| crystal | space group | system | theory | remark | result |
|---|---|---|---|---|---|
| NiHf3Ge3 | C2/m, monoclinic | (10-1)-oriented surface, no spin | PBEsol | - | γ_surf 1.98 J/m^2 |
| Ti3Pb2O8 | C2/m, monoclinic | - | G0W0 with spin-orbit coupling | - | calculated energy gap 3.14 eV |
| ordered Sc1.5Al0.5N | P63/mmc, hexagonal | (10-10)-oriented surface | r2SCAN | on (10−10), next to Al and Sc | E_ads(dissociated H2, adjacent fragments, r2SCAN) -0.96 eV |
| Rh7Lu | Fm-3m, cubic | - | r2SCAN | - | √⟨v_F²⟩ 5.42 10⁵ m/s; plasma energy along the a direction 6.74 eV; b-axis plasma frequency 6.74 eV; c-axis plasma frequency 6.74 eV |
| cubic double perovskite MoYBa2O6 | - | (210)-oriented surface | r2SCAN | - | γ_surf 1.17 J/m^2 |
| skippenite (Bi2TeSe2) | - | - | optB86b-vdW | - | net magnetic moment μ 0.00 μ_B/atom |
| In2Cu2TeS3 | C2, monoclinic | - | r2SCAN | - | volume 23.2 Å^3/atom |
| BiScO4 | I41md | - | HSE06 | - | calculated direct band gap 1.35 eV; calculated band gap with SOC 1.38 eV |
| LuCl3 | P63/mmc, hexagonal | - | an optimally tuned hybrid with spin-orbit coupling | - | calculated energy gap 6.91 eV |
| InMn3C | Pm-3m, cubic | - | r2SCAN | - | volume 13.6 Å^3/atom |
| NbZrO4F | P2221, orthorhombic | - | r2SCAN | - | cohesion energy 6.68 eV per atom |
| Al5Mn2 | P63/mmc, hexagonal | neutral manganese monovacancy | r2SCAN | - | total magnetic moment difference (cell with one vacancy minus perfect cell) 2.83 μ_B |
| Cu2TlO2 | Imma, orthorhombic | (110)-oriented surface | r2SCAN | - | γ_surf 0.58 J/m^2 |
| ZnNi2O3(O2) | C2/m | - | r2SCAN | - | modulus of rigidity 31 GPa; Young's modulus 84 GPa |
| NbSe2Cl2 | P-1, triclinic | - | r²SCAN+rVV10 | - | formation enthalpy -1.17 eV per atom |
| Cu2MgSnS4 | I-42m | - | r2SCAN | - | modulus of rigidity 26 GPa; Young's modulus 71 GPa |
| Al2CaO4 | P21/m, monoclinic | - | an estimate of Ce³⁺'s light (r²SCAN+U ΔSCF and a learned potential's force constants, scaled to measurement) | - | estimated Ce³⁺ 5d→4f emission energy 3.04 eV |
| GeAs4Te7 | P-3m1 | - | r2SCAN | - | theoretical density 6.05 g/cm³; energy above the convex hull of competing phases 38 meV/atom; cohesion energy 2.58 eV per atom |
| ordered Sb2Se0.75S2.25 | P-1, triclinic | interstitial zinc atom | the study of a defect (r²SCAN+rVV10, against HSE06's band edges) | - | defect formation energy at mid-gap under the most favorable growth conditions 0.95 eV; interstitial formation energy at mid-gap (elemental reference) -0.46 eV |
| Mn2Mg11O13 | Immm, orthorhombic | - | r²SCAN+U | - | theoretical density 3.90 g/cm³; energy above the convex hull of competing phases 13 meV/atom |
| TaZrC2 | R-3m, rhombohedral | (10-14)-oriented surface | r²SCAN+rVV10 | - | γ_surf 1.97 J/m^2 |
| SrRuF6 | P-1 | - | r2SCAN | - | B0 51 GPa |
| Al2Th | P6/mmm, hexagonal | (10-12)-oriented surface | LDA | - | vacuum work function 3.76 eV |
| La2GeS | I41/amd, tetragonal | (001)-oriented surface | r2SCAN | - | r2SCAN energy change on adsorption of H2 without dissociation -0.14 eV |